Benchmark for Ag2SeO3 (P21/c)

Volume: calculated: r²SCAN 14.53 Å³/atom; the learned potential PET-MAD, at its own relaxed structure and not DFT's 14.62 Å³/atom; r²SCAN+rVV10 14.06 Å³/atom; HSE 15.48 Å³/atom | experiment: 14.53 Å³/atom (diffraction)
Highest zone-center phonon (calculated without LO-TO splitting): calculated: r²SCAN 756 cm⁻¹ | experiment: 757 cm⁻¹ (powder, Raman)